TiMnCaN$_{3}$ (space group Pnma) by r2SCAN+rVV10 → highest magnetic moment on any atom 2.65 μ_B, μ$_{0M}$ 0.00 T, magnitude of the spin polarisation P at the Fermi energy 0.00 %, magnetic energy difference ΔE = E$_{other}$ − E$_{FM}$ (lowest-energy other order) -187 meV per magnetic atom
AlO$_{4}$N (space group Pmn2$_{1}$), non-spin-polarized by r2SCAN+rVV10 → formation enthalpy -1.45 eV per atom
CaC$_{2}$ (space group P2/m), (011) face by r2SCAN meta-GGA → γ$_{surf}$ 0.61 J/m²
Zn$_{2}$Cu$_{3}$O$_{5}$ (space group C2) by r2SCAN meta-GGA → mean atomic volume 11.2 Å^3/atom
InPd$_{8}$Ni$_{4}$Sc$_{3}$ (space group I4/mmm) by r2SCAN meta-GGA → theoretical density 9.41 g/cm³, formation energy with respect to competing phases 71 meV/atom, atomization energy per atom 4.70 eV per atom, electronic DOS g(E$_{F}$) 0.68 per eV per atom
Ru$_{3}$Fe$_{2}$Si (space group P-3m1) by r2SCAN meta-GGA → mean atomic volume 12.8 Å^3/atom
Mn$_{3}$Nb$_{2}$Si (space group P6$_{3}$/mmc) by r2SCAN meta-GGA → theoretical density 7.67 g/cm³, formation energy with respect to competing phases 24 meV/atom, atomization energy per atom 4.85 eV per atom, electronic DOS g(E$_{F}$) 0.83 per eV per atom
NbLi$_{4}$O$_{5}$ (space group P1) by r2SCAN meta-GGA → net spin moment 0.00 μ_B/atom
monoclinic ErZrSbO5 (space group C2/m) by r2SCAN+rVV10 (remark: 4f moments left out) → net spin moment 0.00 μ_B/atom
Al$_{5}$Mo (space group P6$_{3}$22), (10-10) face by r2SCAN meta-GGA → vacuum work function 4.24 eV
Y2Pt3Si (space group P21/c) by r2SCAN meta-GGA → formation enthalpy -1.26 eV per atom
Rb3K11(Se3)(PO4)4 (space group P1) by HSE06 hybrid DFT → calculated direct band gap 2.12 eV, bandgap calculated with spin–orbit coupling (SOC) 2.11 eV
ReCo$_{3}$Zn$_{2}$AsS$_{7}$ (space group P-43m) by r2SCAN meta-GGA → calculated bandgap energy 0.58 eV
Hf4S5 (space group P63/mmc) by r2SCAN+rVV10 → net spin moment 0.00 μ_B/atom
Ni$_{5}$SnO$_{10}$B$_{2}$ (space group P2$_{1}$/c) by r2SCAN+U → mean atomic volume 9.7 Å^3/atom; vs experimental value: Ni5SnO10B2 (Pnma): volume = 9.66 Å³/atom (diffraction)
BaLiAs (space group P-6m2) by HSEsol → formation enthalpy -1.10 eV per atom
Ru$_{3}$Mn (space group Pm-3m), j: 0.58, double counting: fixed, bands: pbesol, kelvin: 600 by PBEsol+DMFT at 600 K with J = 0.58 eV and a fixed double counting → spectral weight on magnetic ions normalised to the total at the poorer edge of the DMFT energy gap, assigned 0 if there is no gap or a broad band sets it 0.00 %
RuFeNiMgO$_{6}$ (space group R3) by r2SCAN, by a search for non-collinear orders → net magnetic moment (non-collinear calculation) 6.00 μB per formula unit
AlGa$_{2}$B$_{3}$ (space group P-1) by r2SCAN meta-GGA → calculated bandgap energy 0.00 eV
LaSrLiAs$_{2}$ (space group P6$_{3}$mc) by HSE06 hybrid DFT → calculated direct band gap 1.81 eV
RhFe$_{3}$O$_{6}$ (space group R3) by r2SCAN+U → theoretical density 5.91 g/cm³, formation energy with respect to competing phases 20 meV/atom
Nb$_{2}$TiO$_{6}$ (space group P321), (02-21) face by r2SCAN meta-GGA → γ$_{surf}$ 1.11 J/m²
NpAu$_{2}$AgSe$_{6}$ (space group C2/m) by r2SCAN+rVV10 → mean atomic volume 25.3 Å^3/atom
TiMo3B8 (space group P6/mmm) by r2SCAN meta-GGA → formation enthalpy -0.51 eV per atom